compound & space group & system & measured & theory & remark & result \\
\hline
AlCuIrNi & R3m & - & - & r²SCAN & - & calculated band gap 0.00 eV \\
S3TeW2 & Pmc2_1 & -3.6% [100] uniaxial strain & - & GW (G0W0 from PBEsol) & - & calculated E_g^dir 1.429 eV \\
Ti3MoAl8 & Amm2 & - & - & LDA & doubtful: it includes the strain energy of another functional's geometry & E_form -0.38 eV per atom \\
HfO8SiZr2 & C222 & - & - & HSE06 & - & calculated band gap 5.02 eV \\
LaO2SeTi & P4/mmm & - & - & MACE-MPA-0 (machine-learned potential) & - & mean atomic volume 16.1 Å³/atom \\
BiLiO6Te & Imma & - & - & r²SCAN & - & theoretical density 5.260 g/cm3; average nearest-neighbour interatomic distance 2.008 Å; a-axis lattice constant 7.280 Å; lattice parameter b 7.340 Å; unit-cell edge length c 10.39 Å; Te-site bond length averaged over the 6 nearest neighbours 1.914 Å \\
GeO8SiSn2 & C2 & (100)-plane biaxial strain: +0.75% & - & GGA-PBEsol & - & calculated band gap 2.64 eV \\
HfIn2O4Pb & P-3m1 & - & - & MACE-MPA-0 (machine-learned potential) & - & Voigt–Reuss–Hill shear modulus 14.56 GPa; isotropic Young's modulus in the Voigt–Reuss–Hill (VRH) scheme 37.57 GPa; elastic stiffness constant C11 122.7 GPa; elastic stiffness constant C12 40.31 GPa; elastic stiffness constant C13 4.98 GPa; elastic stiffness constant C33 21.92 GPa \\
Hf3ZrNb2N6 & P3m1 & +2.4% biaxial strain in the (0001) plane & - & PET-OMat-S (machine-learned potential) & - & total energy per atom referenced to zero strain 14.59 meV/atom; mean biaxial stress (tension positive) 8.458 GPa \\
S8Sn3Zr & C2/m & -0.5% [010] uniaxial strain & - & PBE+D3(BJ) & - & distance from sulfur to the furthest atom in its first coordination sphere 2.630 Å; average lateral strain 0.128 % \\
Al5As5Ga2P2 & R3m & -3% [1-100] uniaxial strain & - & GGA-PBE & - & calculated band gap 0.85 eV \\
CdCoO2 & P4/mmm & - & - & SCAN & not the ground state; doubtful: it includes the strain energy of another functional's geometry & E_form -1.02 eV per atom \\
Ga2TeSe & P-6m2 & - & GaTe0.5Se0.5 (alloy, monoclinic, C2/m): band gap 1.8 eV (nanostructure, photoluminescence) & HSE06 & - & calculated E_g^dir 0.817 eV \\
GeIrNb & Pnma & under biaxial strain of +1.5% in the (001) plane, other dimensions fixed & - & MACE-MPA-0 (machine-learned potential) & - & total energy per atom referenced to zero strain 10.03 meV/atom; mean biaxial stress (tension positive) 6.471 GPa \\
HfN2W & P-6m2 & - & - & LDA & - & density of states N(E) averaged over approximately E_F ± 0.2 eV 0.177 states/eV per atom; mean magnitude of the group velocity on the Fermi surface 2.887 10⁵ m/s \\
Ge2SiN4 & Cc & +0.75% biaxial strain in the (001) plane & - & GGA-PBEsol & doubtful & total energy per atom referenced to zero strain 1.682 meV/atom \\
Ge15Si & Pm & -3% [010] uniaxial strain & - & MACE-MPA-0 (machine-learned potential) & - & mean atomic volume 22.9 Å³/atom \\
γ-iron orthosilicate & - & - & Fe2SiO4 (fayalite, Pnma): ordered moment 3.83 μB (for Fe, 35 K, M2 site, neutron diffraction) & LDA & - & density of states N(E) averaged over approximately E_F ± 0.4 eV 0.425 states/eV per atom; spin polarisation of the electronic states near the Fermi level -95.68 %; largest single-site spin moment (m_max) 3.535 μB \\
Nb6InPb & Pm-3 & - & - & MACE-MPA-0 (machine-learned potential) & without LO-TO splitting & maximum zone-center phonon frequency (no LO-TO splitting) 119 1/cm \\
AlGaO6Sc2 & Cm & -1% [010] uniaxial strain & - & HSE06 & doubtful: the k-points may have missed a band edge, or a crossing of bands & calculated band gap 4.66 eV \\
VSnS4 & P2/m & - & - & r²SCAN & - & total magnetic moment per atom 0.17 Bohr magnetons per atom \\
Ga4SSe2Te & - & free-standing 2D crystal & - & GGA-PBEsol & doubtful & electron affinity (EA) 3.82 eV \\
C5GeSi5Sn & Cm & - & - & optB86b-vdW & - & density of states N(E) averaged over approximately E_F ± 0.4 eV 0.150 states/eV per atom \\
Cu3O2Se & P-6m2 & at 7.5 GPa & - & PBE+D3 & - & density of states N(E) averaged over approximately E_F ± 0.4 eV 0.506 states/eV per atom \\
AsGaInN & P3m1 & - & - & r²SCAN & - & density of states N(E) averaged over approximately E_F ± 0.2 eV 0.215 states/eV per atom \\
Co2CuNi2 & R3m & (0001)-plane biaxial strain: +1.5% & - & GGA-PBEsol & - & total magnetic moment per atom 0.85 Bohr magnetons per atom \\
AgCuSnBi & P3m1 & - & - & PET-OMat-S (machine-learned potential) & - & E_form 0.06 eV per atom \\
Ga6Gd4Ir7 & Im-3m & - & - & PBE+U & - & largest single-site spin moment (m_max) 6.890 μB \\
MnSe2Zn & P3m1 & - & - & r²SCAN & - & total magnetic moment per atom 1.25 Bohr magnetons per atom \\
GeSi3O8 & Immm & +4.5% shear strain between [010] and [001] & - & AM05 & - & m_e* 0.40 m_0 \\
CdMgS3Zn & P3m1 & - & - & PBE+D3 & - & m_e* 0.19 m_0 \\
Pb2TiSiO6 & Fm-3m & - & - & GGA-PBEsol & - & theoretical density 8.818 g/cm3; average nearest-neighbour interatomic distance 2.014 Å; a-axis lattice constant 7.616 Å; Si-site bond length averaged over the 6 nearest neighbours 1.825 Å \\